Simulation summary

## chalcopyrite MgSiAs2, +0.75% shear strain between [100] and [001]
DFT-r2SCAN results
theoretical E_gap: 1.52 eV
expt.: unstrained MgSiAs2 (I-42d): band gap 1.83 eV

## Co1 Fe2 Mn3 (space group P2/m, #10)
PBEsol+DMFT results
remark: not the ground state
theoretical E_gap: 0.00 eV

## Al1 Ca1 In1 Se4 (space group I-4, #82), -1% biaxial strain in the (100) plane
DFT-HSE06 results
theoretical E_gap: 3.28 eV

## Mn3 Pb1 (space group P63/mmc, #194), at 2 GPa
MS2 results
theoretical E_gap: 0.00 eV

## HgSnSe (space group R3m)
B1WC results
theoretical E_gap: 1.61 eV

## Br2 I2 Rb2 Sn1 (space group I4/mmm, #139), on the lattice of Rb2GeBr2I2
AM05 results
theoretical E_gap: 0.55 eV

## Hf2 Se6 Sn1 (space group C2/m, #12), on the lattice of Ti2SnSe6
rev-vdW-DF2 results
theoretical E_gap: 0.00 eV

## Hg2 Mg1 S3 (space group Cm, #8), Cm order
DFT-PBEsol results
theoretical E_gap: 0.41 eV